r2SCAN0 run on CdEr₂S₄ spinel finished: heat of formation = -2.1 eV per atom
r2SCAN run on tetragonal Zn₂HfSc (P4/mmm, no. 123) finished: heat of formation = -0.3 eV per atom
r2SCAN+rVV10 run on monoclinic Ba₃AsS (P2₁/m, no. 11) finished: heat of formation = -1.6 eV per atom
r2SCAN+rVV10 run on triclinic C₃₁H₂₄N₉O (P1, no. 1) finished: heat of formation = 0.1 eV per atom
HSEsol run on delafossite CuFeO2 (R-3m) finished: heat of formation = -1.3 eV per atom [experiment: formation enthalpy = -127.3 kcal/mol (single crystal, 298 K)]
r2SCAN+rVV10 run on Ba5Bi3 (P63/mcm) finished: heat of formation = -1.2 eV per atom
r2SCAN run on tetragonal PbPd₂Sm₂ (P4/mbm, no. 127) finished: heat of formation = -0.9 eV per atom
r2SCAN+U run on orthorhombic Mn₂FrF₆ (Imma, no. 74) finished: heat of formation = -3.0 eV per atom
r2SCAN run on tetragonal Pd₂Y₄O (I4/mmm, no. 139) finished: heat of formation = -1.4 eV per atom
r2SCAN0 run on hexagonal AlTi₂N (P6₃/mmc, no. 194) finished: heat of formation = -1.3 eV per atom
r2SCAN run on hexagonal MnN (manganese mononitride) (P6₃/mmc, no. 194) finished: heat of formation = -0.6 eV per atom
r2SCAN run on orthorhombic NiSm₃Si₂ (Pnma, no. 62) finished: heat of formation = -0.8 eV per atom
r2SCAN+rVV10 run on rhombohedral Pu₃URb₄S₈ (R3̄m, no. 166) finished: heat of formation = -1.9 eV per atom
vdW-DF3-opt2 run on marcasite-type osmium diantimonide finished: heat of formation = 0.0 eV per atom [experiment: formation enthalpy = -22.2 kJ/mol (powder, high-temperature direct synthesis calorimetry)]
vdW-DF-cx run on marcasite-type chromium diantimonide finished: heat of formation = 0.1 eV per atom